## UIr [P2_1/c], uniaxially strained by +1.5% along [010]
HSE06 results
density of states within about 0.4 eV of the Fermi energy: 0.606 states/eV per atom
spin polarisation of the electronic states near the Fermi level: 21.67 %
highest spin magnetic moment among all atomic sites: 1.849 μB
observed: unstrained UIr (P21/c): ordered moment 0.6 μB (for U)

## scheelite-type SrMoO4 [I41/a], at 12 GPa
HSE06 results
volume strain εV: -12.16 %

## CsVCl6 [C2/m]
LDA+SOC results
remark: doubtful: it relaxed to a cell whose proportions differ from the given one's by over 8%
effective mass of electrons: 1.49 mₑ

## MnCu4Al5 [P4/mmm]
PBEsol results
magnetization M: 0.10 μB per atom

## NaNbS2 [P-6m2], -3% biaxial strain in the (0001) plane
PET-OMat-S (machine-learned potential) results
strain energy per atom: 19.63 meV atom⁻¹
average in-plane normal stress (+ tensile, − compressive): -5.919 GPa

## Hf4Zr2GaBi2 [Amm2]
PBEsol results
calculated bandgap: 0.00 eV

## Ta3MnFe2 [P4/mmm]
PET-OMat-S (machine-learned potential) results
average volume per atom: 14.3 Å³ per atom

## ordered Mg0.25Zn0.75Se [C2/m]
HSE06 results
calculated bandgap: 1.03 eV